Crystal  Space group  Case  Functional  Volume [Å³ per atom]  measured
cubic Cs2SnI6  Fm-3m  -2.25% axial strain in the [111] direction  PET-OMat-S (machine-learned potential)  48.3  unstrained Cs2SnI6 (Fm-3m): volume = 43.67 Å³/atom (293 K, diffraction)